DFT results

Al2AsSb in P3m1; PBEsol0; theoretical band gap Eg: 1.50 eV
Cs2PbZnBr6 in P4/mmm; PBEsol; theoretical band gap Eg: 0.75 eV
CrMoW2N4 in Cm, -1.5% (100) biaxial strain; PBE (remark: doubtful); theoretical band gap Eg: 0.00 eV
InSc2N3 in Immm; revPBE; theoretical band gap Eg: 1.21 eV
GeBiSbTe4 in Cm; r2SCAN; theoretical band gap Eg: 0.29 eV; vs experimental value: GeBiSbTe4 (trigonal, R-3m): band gap 0.2 eV
GaInNi4 in P-6m2; LDA; theoretical band gap Eg: 0.00 eV
Ta3SbSe16I2 in F222, in the Ta3NbSe16I2 lattice; PBE; theoretical band gap Eg: 0.00 eV
BN, two-dimensional crystal; HSE06; theoretical band gap Eg: 5.63 eV
Mg3Zn2O5 in I4/mmm; r2SCANh; theoretical band gap Eg: 3.77 eV
Ta3Sn3C4Ge2 in P3m1; rev-vdW-DF2; theoretical band gap Eg: 0.00 eV
NbVO4 in Cmmm, in the TaNbO4 lattice; PBEsol+U; theoretical band gap Eg: 0.00 eV
AuNa2P in Cmcm, +1% strain applied along the [001] axis; HSE06@PBE; theoretical band gap Eg: 0.81 eV
Hf2ZrSiO8 in I-4m2, +1.5% biaxial strain in the (001) plane; vdW-DF-cx; theoretical band gap Eg: 4.33 eV
BiTlS2 in R-3m, at a pressure of 1 GPa; r2SCAN (remark: doubtful); theoretical band gap Eg: 0.65 eV; vs experimental value: BiTlS2 (R-3m) at ambient pressure: band gap 0.4 eV
ReW3S4Se4 in P3m1, +2% (0001) biaxial strain; GFN1-xTB (tight binding); theoretical band gap Eg: 0.00 eV
AlGaB2Sb4 in Pmm2; HSE06; theoretical band gap Eg: 0.00 eV
MnFe5Sn2Ge2 in Cm; RPBE; theoretical band gap Eg: 0.00 eV
HAsTe3 in R-3, at a pressure of 0.5 GPa; LDA; theoretical band gap Eg: 0.00 eV
ZrSSe in P3m1; HSE06; theoretical band gap Eg: 1.08 eV; vs experimental value: ZrSSe (P-3m1): band gap 1.46 eV (single crystal, n-type, approximate)
Mg2MnS3 in I-4m2; HSE06; theoretical band gap Eg: 4.05 eV
GaAlB2N4 in Amm2; PBE0@PBE; theoretical band gap Eg: 5.08 eV
SnSSe in P63mc, +1.5% biaxial strain in the (0001) plane; PBE+D3(BJ); theoretical band gap Eg: 0.52 eV; vs experimental value: SnSSe (alloy, P-3m1): band gap 1.59 eV (nanostructure, diffuse reflectance)
YLuCl6 in C2, +1% uniaxial strain along [100], other dimensions held; SCAN; theoretical band gap Eg: 5.22 eV
Zr2CaBaO6 in P4/mmm; HSE06@PBE; theoretical band gap Eg: 5.13 eV